{"formula": "CdZnSSe", "sg": "#160", "xc": "r2SCAN", "computed electronic band gap [eV]": 1.07, "lab value": "Cd0.5Zn0.5S0.5Se0.5 (wurtzite, P63mc): band gap = 2.45 eV (film, 300 K, optical transmission)"}
{"formula": "ordered W0.5Mo0.5Se2", "sg": "#187", "case": "Sb-on-Mo substitution, biaxial ε_∥ = +2.4% on (0001), doping level 1/4", "xc": "PBE+D3(BJ)", "lattice parameter along the a axis [angstrom]": 3.358, "unit-cell parameter c [angstrom]": 12.63, "⟨d⟩ from the doped site to its 6 NNs [angstrom]": 2.672, "relative change in volume per atom [%]": -0.167}
{"formula": "ordered ZnTe0.5S0.5", "sg": "#115", "xc": "Stillinger-Weber (force field)", "V/N [Å3/atom]": 24.2}
{"formula": "Ga3AlN4", "sg": "Cm", "xc": "MACE-MPA-0 (machine-learned potential)", "V/N [Å3/atom]": 11.4}
{"formula": "SrCd2P2", "case": "(0001) thin film, approximately 15 Å thick, indexed in the ordered unit cell, with Pb on the outermost Cd sites", "xc": "HSE06@PBE", "computed electronic band gap [eV]": 0.83}
{"formula": "ZrWTe8", "sg": "P422", "xc": "PBEsol", "lattice parameter along the a axis [angstrom]": 6.481, "unit-cell parameter c [angstrom]": 6.874, "mass density [g/cc]": 7.454, "average distance from each atom to its closest neighbor [angstrom]": 2.840, "shortest interatomic distance d_min [angstrom]": 2.829}
{"formula": "NbSiC2", "sg": "P63mc", "case": "P substituting for C (next to 3 Nb and 1 Si), 1 in 16", "xc": "PBE", "remark": "doubtful: it includes the strain energy of another functional's geometry", "substitution energy E_sub [eV]": 0.34}
{"formula": "Ge4SSe2Te", "sg": "R3m", "case": "neutral Te interstitial, 32-atom cell, from the pure elements", "xc": "PET-OMAD-S (machine-learned potential)", "defect formation enthalpy ΔH_f [eV]": 1.89}
{"formula": "Sr2S3", "sg": "#109", "xc": "PBEsol+D3(BJ)", "formation energy [eV per atom]": -1.99}
{"formula": "Li5SbO5", "sg": "C2/m", "case": "neutral Li vacancy (site 1 of 3), 44-atom cell", "xc": "r2SCAN", "remark": "doubtful", "total spin magnetic moment of the cell [μB]": 0.946}
{"formula": "Ru3Ga (100)", "sg": "#139", "case": "7.4-Å-thick slab", "xc": "r2SCAN", "E_vac − E_F [eV]": 4.83}
{"formula": "L21 Ni2MnSn (110)", "case": "4.3-Å-thick slab", "xc": "LDA", "mean density of states in a window of roughly ±0.2 eV centred on E_F [states/eV per atom]": 0.790, "spin polarization around the Fermi energy [%]": -16.97, "maximum local spin moment [μB]": 3.897}
{"formula": "TaWMo", "sg": "Fmm2", "case": "(100) surface, 4.8 Å film", "xc": "PBEsol", "average distance from each atom to its closest neighbor [angstrom]": 2.528, "separation of the film's two opposite outermost atomic planes [angstrom]": 3.000, "shortest interatomic distance d_min [angstrom]": 2.476}
{"formula": "CrGe2S3", "sg": "#71", "xc": "r2SCAN", "formation energy [eV per atom]": -0.36}
{"formula": "cristobalite-type boron arsenate", "case": "P-on-As substitution, sublattice concentration 1/5", "xc": "PBEsol", "lattice parameter along the a axis [angstrom]": 4.494, "unit-cell parameter c [angstrom]": 6.791, "⟨d⟩ from the doped site to its 4 NNs [angstrom]": 1.543, "relative change in volume per atom [%]": -1.554}
{"formula": "Sb4SeSTe4", "sg": "Pm", "xc": "SevenNet-l3i5+D3(BJ) (machine-learned potential)", "V/N [Å3/atom]": 29.6}
{"formula": "Hf2SnS5O", "case": "two-dimensional (2D) nanosheet", "xc": "RPBE", "remark": "doubtful", "conduction band minimum below the vacuum level [eV]": 4.91}
{"formula": "Ge3Si2C", "sg": "#156", "case": "Ga-on-Si substitution (next to 4 Ge), sublattice concentration 1/8", "xc": "PBEsol", "mean density of states in a window of roughly ±0.4 eV centred on E_F [states/eV per atom]": 0.137}
{"formula": "ordered GeS0.5Se0.5", "case": "two-dimensional (2D) nanosheet", "xc": "PBEsol", "lattice parameter along the a axis [angstrom]": 3.844, "length of lattice vector b [angstrom]": 4.060, "out-of-plane distance between the outermost atoms [angstrom]": 2.477}
{"formula": "ordered Ga0.2Al0.8P (11-20)", "sg": "#160", "case": "7.7-Å-thick slab", "xc": "r2SCAN", "remark": "doubtful: it includes the strain energy of another functional's geometry", "surface formation energy [J/m2]": 1.01}
{"formula": "NaLiTa2O6", "sg": "#146", "xc": "revPBE", "effective mass of electrons [m₀]": 0.89}
{"formula": "pyrite platinum diphosphide", "case": "neutral P vacancy, supercell size: 24 atoms, chemical potential limit: Pt-rich", "xc": "PW91", "remark": "doubtful: it includes the strain energy of another functional's geometry", "defect formation enthalpy ΔH_f [eV]": 2.22}
{"formula": "P-gold monobromide", "case": "two-dimensional (2D) nanosheet, 2-layer-thick film", "xc": "r2SCAN+D3(BJ)", "average interlayer distance d [angstrom]": 6.314}
{"formula": "TiTa2Nb2N5", "sg": "I4/mmm", "case": "neutral Ta vacancy, 50-atom cell", "xc": "r2SCAN", "mean density of states in a window of roughly ±0.4 eV centred on E_F [states/eV per atom]": 0.370}
{"formula": "BiSbSeTe2", "sg": "#160", "case": "two-dimensional (2D) nanosheet, 2-layer-thick film", "xc": "PBEsol+D3(BJ)", "remark": "doubtful", "conduction band minimum below the vacuum level [eV]": 4.92}
{"formula": "La3AgAu3Sn4", "sg": "Cm", "xc": "PBEsol", "average distance from Ag to its 5 nearest neighbors [angstrom]": 2.865, "average distance from Au to its 5 nearest neighbors [angstrom]": 2.834}
{"formula": "alpha-titanium", "case": "substitutional Zr, sublattice concentration 1/36", "xc": "PBEsol", "lattice parameter along the a axis [angstrom]": 2.908, "unit-cell parameter c [angstrom]": 4.612, "⟨d⟩ from the doped site to its 12 NNs [angstrom]": 2.927, "relative change in volume per atom [%]": 0.971}
{"formula": "CsCl-type LaHg", "case": "Sc-on-La substitution, sublattice concentration 1/16", "xc": "rSCAN", "remark": "doubtful: it includes the strain energy of another functional's geometry", "substitution energy E_sub [eV]": 0.53}
{"formula": "alumotantite (aluminium tantalate)", "case": "(010) facet, 16.9-Å-thick slab", "xc": "PBEsol", "average distance from each atom to its closest neighbor [angstrom]": 1.854, "separation of the film's two opposite outermost atomic planes [angstrom]": 15.70, "shortest interatomic distance d_min [angstrom]": 1.770}
{"formula": "MgCd2Zn3O6", "sg": "#156", "xc": "MACE-MPA-0 (machine-learned potential)", "Hill shear modulus [GPa]": 30.23, "Hill Young's modulus E_H [GPa]": 82.70, "C11 [GPa]": 143.0, "C12 [GPa]": 80.92, "C13 [GPa]": 78.53, "C33 [GPa]": 182.0}
{"formula": "SnGe6C", "sg": "#156", "case": "neutral Ge vacancy (site 6 of 6), supercell size: 32 atoms", "xc": "SCAN", "mean density of states in a window of roughly ±0.4 eV centred on E_F [states/eV per atom]": 0.139}
{"formula": "Ti3AlC", "sg": "#166", "xc": "PBEsol", "mean density of states in a window of roughly ±0.4 eV centred on E_F [states/eV per atom]": 0.643}